Simulation summary

When tetragonal ordered CoS₀.₅Se₀.₅ (P4mm, no. 99) (in the Fe₂SSe lattice) is calculated with PBE+D3(BJ), the mean distance to the nearest neighbour is 2.199 Å and the mean distance from the Co site to its 8 nearest neighbours is 2.395 Å.
Experiment gives LaNbO4 (C2/c) an optical gap of 4.35 eV (from a fit that allows for excitons, at an unstated temperature, by diffuse reflectance, on a powder). When monoclinic LaNbO₄ (P2/c, no. 13) (in the YNbO₄ lattice) is calculated with WC, the calculated smallest direct gap is 3.692 eV.